## barium silicide [No. 191]
r²SCAN results
unit cell dimension a: 4.133 Å
cell parameter along the c axis: 5.107 Å
measured: a = 4.39, c = 4.83 Å (diffraction)

## Zn3BeSe4 [No. 215], Cl(Se) defect, 1/16 substitution
r²SCAN results
unit cell dimension a: 5.550 Å
average nearest-neighbor distance at the 4-coordinate dopant site: 2.523 Å
ΔV/V (per-atom volumes): 0.501 %

## lithium niobite [No. 194], Sb(Li) defect, 1/8 substitution
HSE06 results
unit cell dimension a: 2.906 Å
cell parameter along the c axis: 11.33 Å
average nearest-neighbor distance at the 6-coordinate dopant site: 2.469 Å
ΔV/V (per-atom volumes): 9.937 %

## AlNi5 [No. 65], Au(Ni) defect (site 2 of 3), 1/30 substitution
r²SCAN results
unit cell dimension a: 3.548 Å
cell parameter along the b axis: 10.60 Å
cell parameter along the c axis: 3.518 Å
average nearest-neighbor distance at the 12-coordinate dopant site: 2.562 Å
ΔV/V (per-atom volumes): 1.942 %

## Sn2In3CoCa3 [No. 189], Mg(Sn) defect, 1/6 substitution
r²SCAN results
unit cell dimension a: 8.018 Å
cell parameter along the c axis: 3.976 Å
average nearest-neighbor distance at the 9-coordinate dopant site: 3.198 Å
ΔV/V (per-atom volumes): 0.128 %

## Co4RhTi [No. 216]
PBEsol results
unit cell dimension a: 6.566 Å

## NiF3, (11-20) film, about 10 Å thick
PBEsol results
unit cell dimension a: 5.109 Å
cell parameter along the b axis: 7.005 Å
mean distance to the closest neighbouring atom: 1.811 Å
out-of-plane distance between the outermost atoms: 9.311 Å

## ReMoS4 [No. 12]
r2SCAN+D3(BJ) results
unit cell dimension a: 11.31 Å
cell parameter along the b axis: 6.491 Å
cell parameter along the c axis: 6.340 Å
volumetric mass density: 6.157 g cm⁻³
mean distance to the closest neighbouring atom: 2.350 Å
cell angle beta (conventional cell): 108.0 °